DFT results

the calcium zirconium fluoride CaZrF$_6$ (space group P2$_1$/m) was studied in r²SCAN, of the electrons alone, at long wavelengths, where its refractive index equals 1.588 and its birefringence equals 0.051. Within r²SCAN, the molybdenum cobalt boride Mo$_3$CoB$_3$ (space group Cmcm) is found to have a net moment of 0.00 μB per atom. Cl1 O1 Tl1 (space group Pmmn) was studied in r²SCAN, where its density-of-states mass of the electrons equals 0.28 mₑ, its electron mass in the lightest direction equals 0.23 mₑ, its electron mass in the heaviest direction equals 0.35 mₑ, its electrons' distance to the next band at their edge equals 2.46 eV, its density-of-states mass of the holes equals 6.97 mₑ and its hole mass in the lightest direction equals 0.91 mₑ. Within rev-vdW-DF2, ZrSiTe (space group P-3m1) is found to have a volume of 23.1 Å³ per atom. Experiment gives ZrSiTe (P4/nmm) a volume of 21.66 Å³/atom (295 K, diffraction). La3P2I (space group Immm) was studied in r²SCAN+rVV10, where its energy above competing phases equals 55 meV/atom and its states at Fermi level equals 0.44 per eV per atom. Cu1 Hf1 Li1 S1 Se2 (space group Cmcm) was studied in r²SCAN, averaged at 300 K, where its mean hole mass equals 0.59 mₑ. Within r²SCAN+D4, Hf1 Pt1 S2 Se2 (space group R-3m) is found to have a calculated band gap of 0.75 eV. BaSrSb3 (space group Imm2) was studied in r²SCAN+rVV10, where its volume equals 34.1 Å³ per atom. the barium silver germanide BaAgGe$_3$ (space group I4mm) was studied in r²SCAN, where its net moment equals 0.00 μB per atom. Within Boltzmann equation in PET-MAD, on a structure that the potential relaxed and DFT didn't, Br13 Cs2 P3 Zn10 (space group Cm) (temperature: 300) is found to have a mean lattice thermal conductivity at 300 K by the Boltzmann equation in a learned potential of 0.28 W/(m K), a lattice thermal conductivity in its best direction at 300 K by the Boltzmann equation in a learned potential of 0.30 W/(m K), a lattice thermal conductivity in its worst direction at 300 K by the Boltzmann equation in a learned potential of 0.26 W/(m K), a ratio of the best direction's lattice thermal conductivity to the worst's at 300 K by the Boltzmann equation in a learned potential of 1.16, a mean lattice thermal conductivity with one isotope of each element at 300 K by the Boltzmann equation in a learned potential of 0.29 W/(m K) and a mean width of the phonons, as a share of their frequency, at 300 K by the Boltzmann equation in a learned potential of 5.6 %. Within r²SCAN+rVV10, averaged at 300 K, Bi2 O2 S1 (space group Pnnm) is found to have a mean hole mass of 1.03 mₑ. the rubidium aluminum selenide RbAlSe$_2$ (space group C2/c) was studied in r²SCAN, where its electronic permittivity equals 3.78. Within HSE06, Li4Zn2Te3Se (space group Fmm2) is found to have an energy of formation of -0.90 eV per atom. Within r²SCAN, from the optical spectrum, SrBi intermetallic (space group Cmcm) is found to have a plasma energy of the free electrons of 3.39 eV. Within HSE06, zircon-type LuPO4 (space group I41/amd) is found to have a calculated band gap of 8.10 eV. As measured, it has a band gap of 8.3 eV. Within r²SCAN, the yttrium thorium selenide YThSe$_2$ (space group R-3m) is found to have a width of the hyperbolic range of photon energy of 0.00 eV, a chroma C* of 16, a lightness L* of 75, a redness a* of 9, a yellowness b* of 13 and a least plasma energy over polarisations of 5.13 eV. Within r²SCAN, the sodium nitride NaN$_3$ (space group I4/mcm) is found to have a calculated band gap of 4.14 eV. Within r²SCAN+rVV10, RbMgAlF6 (space group Imma) is found to have a net moment of 0.00 μB per atom. Within r²SCAN, for the best-conducting or the mean polarisation, the barium nickel boride Ba$_2$Ni$_9$B$_6$ (space group R-3c) (remark: above a zero of ε1 at 1.13 eV that is too damped to count) is found to have an energy of the lowest plasmon for the best-conducting or the mean polarisation of 17.10 eV. LaTaSiO6 (space group P312) was studied in r²SCAN, where its volume equals 12.6 Å³ per atom. the platinum zinc silicide Pt$_4$Zn$_2$Si (space group P4/mmm) was studied in r²SCAN, where its resistivity at 300 K of a square wire 8 nm wide in r2SCAN equals 13.7 μΩ cm. Within r²SCAN+rVV10, PtTe (space group R3m) is found to have a net moment of 0.00 μB per atom. Within Boltzmann equation in r²SCAN, chalcopyrite ZnSiAs$_2$ (temperature: 300) is found to have a mean lattice thermal conductivity in r2SCAN at 300 K of 22.1 W/(m K), a lattice thermal conductivity in its worst direction at 300 K by the Boltzmann equation in r2SCAN of 20.88 W/(m K), a ratio of the best direction's lattice thermal conductivity to the worst's at 300 K by the Boltzmann equation in r2SCAN of 1.09, a mean width of the phonons, as a share of their frequency, at 300 K by the Boltzmann equation in r2SCAN of 0.5 % and a share of the lattice thermal conductivity that is tunnelling between modes at 300 K by the Boltzmann equation in r2SCAN of 1 %. As measured, it has a thermal conductivity of 14 W/(m K) (300 K). Within vdW-DF-cx, the potassium indium bromide K$_4$InBr$_5$ (space group I4/m) is found to have a density of 3.12 g/cm³ and an energy above competing phases of 10 meV/atom.